Calculated properties

formula, symmetry, system, functional, remark, calculated Eg (direct) [eV], expt.
defect stannite ZnGa2S4, -, -, HSE06@PBE, -, 3.117, -
MgZnO2, P3m1, -, HSE06@PBE, -, 3.229, "MgZnO2 (alloy, P63mc): band gap = 4.5 eV (film)"
ordered Si0.5Ge0.5, "P63mc, no. 186", -, PBE, -, 0.651, -
beta-NaFeO2-type MgSiN2, -, (010) in-plane biaxial strain of +1.2%, PBEsol, -, 4.301, "MgSiN2 (Pna21): smallest direct gap = 6.35 eV (film, optical transmittance)"
Bi2As4Se6Te3, -, sheet, PBE0@PBE, -, 1.737, -
wurtzite InAs, "P63mc, no. 186", -, HSE06, -, 0.249, "InAs (wurtzite, P63mc): band gap = 0.48 eV (nanostructure, 10 K, polarized photocurrent spectroscopy)"
La2ScAlO6, "P4/mmm, no. 123", -, LDA, -, 2.691, -
MoS2, -, "isolated sheet, uniaxially strained by +3% along a shortest lattice vector", PBE, -, 1.536, -
CsKH2F4, "I422, no. 97", +2.4% biaxial (001) strain at constant perpendicular cell length, HSE06@PBE, -, 8.592, -
hexagonal diamond (C), -, (0001) in-plane biaxial strain of -0.8%, r2SCAN, -, 5.353, "unstrained C (diamond, Fd-3m): smallest direct gap = 7.12 eV (onset of direct absorption, natural diamond, optical absorption)"
BaPbHf2O6, "P4/mmm, no. 123", (110) in-plane biaxial strain of +0.75%, PBE, -, 3.547, -
Cu2InAlO4, "P2/m, no. 10", -, HSE06+D3(BJ), -, 2.666, -
cubic SrHfO3, Pm-3m, -, LDA+U, -, 3.821, "SrHfO3 (Pnma): band gap = 6.1 eV (film, spectroscopic ellipsometry)"
In4Se3, Pnnm, +2.4% biaxial strain in the (001) plane, HSE03, "doubtful: the step to a band edge, which was taken from another method's bands, may not hold here", 0.384, unstrained In4Se3 (Pnnm): band gap = 0.65 eV (approximate)
LiSbO2, "P4mm, no. 99", -, LDA, -, 1.715, -
BeZn3Te4, "R3m, no. 160", -, r2SCAN, -, 2.141, -
Sc2BiAlO6, "R3, no. 146", -2% uniaxial deformation along [0001], r2SCAN, -, 2.824, -
cubic GaAs, -, -, GW (G₀W₀@PBE), -, 0.843, band gap = 1.43 eV (zincblende)
ε-InSe, -, -, HSE06@PBE, -, 0.889, "band gap = 1.31 eV (4 K, near-band-edge photoluminescence peak)"
HgCd3S2Se2, "P3m1, no. 156", (0001) in-plane biaxial strain of -1%, HSE06, -, 0.877, -
PbSiP2, "P3m1, no. 156", (0001) in-plane biaxial strain of +1.6%, PBE+D3, -, 0.589, -
Na2CoAlO4, C2/m, -0.8% uniaxial strain along [001], PBEsol, -, 1.120, -
InAl3Sb4, Amm2, +1% uniaxial strain along [001], PBEsol, -, 0.563, -
Bi5SbSeTe8, -, "isolated sheet, uniaxially strained by +1.5% along a shortest lattice vector", PBE0@PBE, -, 2.017, -
cubic BaZrO3, "Pm-3m, no. 221", +2% biaxial (110) strain at constant perpendicular cell length, PBE0, -, 5.499, "unstrained BaZrO3 (cubic perovskite, Pm-3m): smallest direct gap = 5.3 eV (Gamma-Gamma)"
ordered Mg0.2Zn0.8O, "C2/m, no. 12", +2.25% axial strain along [001] at fixed cross-section, HSE06@PBE, -, 3.454, "Mg0.2Zn0.8O (alloy, Fm-3m): smallest direct gap = 4.73 eV (film, abstract says band gap)"
α-MgH2, P42/mnm, -, PBE+D4, -, 4.630, -
NaBiSn2O6, "P4mm, no. 99", -, GW (G₀W₀@PBE), -, 2.918, -
ZnSiN2, "R3m, no. 160", at 6 gigapascals, HSE06@PBE, -, 2.359, -
Nb2O5, Pmmn, +2% uniaxial strain along [001], r²SCAN+rVV10, -, 3.518, "unstrained Nb2O5 (orthorhombic, Pbam): band gap = 3.5 eV"
Y4HfZrO10, "Amm2, no. 38", (100) in-plane biaxial strain of +2.25%, HSE06@PBE, -, 5.785, -
MgCdS2, P3m1, on the lattice of MgCdSe2, PBEsol, -, 1.396, -